{"formula": "CaIn2Ir4Sn4", "sg": "No. 121", "xc": "SevenNet-l3i5 (machine-learned potential)", "volume [Å³ per atom]": 22.3}
{"formula": "CaCl3Rb", "sg": "No. 127", "xc": "r2SCAN", "volume [Å³ per atom]": 30.2}
{"formula": "Sc3HfSn2C2", "sg": "P3m1", "xc": "r2SCAN", "volume [Å³ per atom]": 18.0}
{"formula": "CdZn4Se3Te2", "sg": "C2", "xc": "Stillinger-Weber (force field)", "volume [Å³ per atom]": 26.0}
{"formula": "4H-SZn", "xc": "PBEsol", "volume [Å³ per atom]": 19.2, "observed": "volume = 19.81 Å³/atom (4-layer polytype, diffraction)"}
{"formula": "paramontroseite O2V", "xc": "SevenNet-0 (machine-learned potential)", "remark": "doubtful: it relaxed to a cell whose proportions differ from the given one's by over 8%", "volume [Å³ per atom]": 11.4, "observed": "volume = 11.21 Å³/atom (diffraction)"}
{"formula": "CaIn4N4Zn3", "sg": "No. 107", "xc": "PET-OMAD-S (machine-learned potential)", "remark": "doubtful: it relaxed to a cell whose proportions differ from the given one's by over 8%", "volume [Å³ per atom]": 15.6}
{"formula": "AlInN2", "sg": "No. 123", "xc": "rSCAN", "volume [Å³ per atom]": 10.7}
{"formula": "Al4As5GaIn3Sb3", "sg": "No. 6", "xc": "MACE-MPA-0 (machine-learned potential)", "volume [Å³ per atom]": 27.9}
{"formula": "CdMgSeTe", "sg": "No. 160", "xc": "HSE06", "volume [Å³ per atom]": 30.8}
{"formula": "CdMg2Te3", "sg": "No. 9", "xc": "HSE06", "volume [Å³ per atom]": 34.3}
{"formula": "Se8Ti3Zr", "sg": "No. 10", "xc": "rev-vdW-DF2", "volume [Å³ per atom]": 22.3}
{"formula": "MoNb2W5", "sg": "No. 63", "xc": "PBEsol", "volume [Å³ per atom]": 16.0}
{"formula": "In6AlGa3P10", "sg": "C2", "xc": "SevenNet-0 (machine-learned potential)", "volume [Å³ per atom]": 24.0}
{"formula": "RuPdGa2", "sg": "Cmmm", "xc": "PET-OMAD-S (machine-learned potential)", "volume [Å³ per atom]": 13.8}
{"formula": "D019 SnTi3", "sg": "No. 194", "xc": "PET-MAD-S 1.6 (machine-learned potential)", "volume [Å³ per atom]": 18.0}
{"formula": "CrIr2", "sg": "No. 189", "xc": "PBEsol", "volume [Å³ per atom]": 13.2}
{"formula": "CaO4W", "sg": "No. 13", "xc": "PBEsol", "volume [Å³ per atom]": 12.7, "observed": "CaO4W (I41/a): volume = 13.03 Å³/atom (diffraction)"}
{"formula": "BiIn4P3", "sg": "No. 74", "xc": "PET-OMat-S (machine-learned potential)", "volume [Å³ per atom]": 31.1}
{"formula": "BaCaGe", "sg": "No. 62", "xc": "PBEsol", "volume [Å³ per atom]": 32.1}
{"formula": "Cr5Ge2Mn3Si2W4", "sg": "No. 42", "xc": "MACE-MPA-0 (machine-learned potential)", "volume [Å³ per atom]": 13.0}
{"formula": "RbLuO2", "sg": "P63/mmc", "xc": "r²SCAN+D3(BJ)", "volume [Å³ per atom]": 16.0, "observed": "RbLuO2 (R-3m): volume = 15.98 Å³/atom (diffraction)"}
{"formula": "MoReSe6Ta", "sg": "No. 8", "xc": "BEEF-vdW", "volume [Å³ per atom]": 22.7}
{"formula": "NiPTi", "sg": "No. 62", "xc": "SevenNet-l3i5 (machine-learned potential)", "volume [Å³ per atom]": 12.5}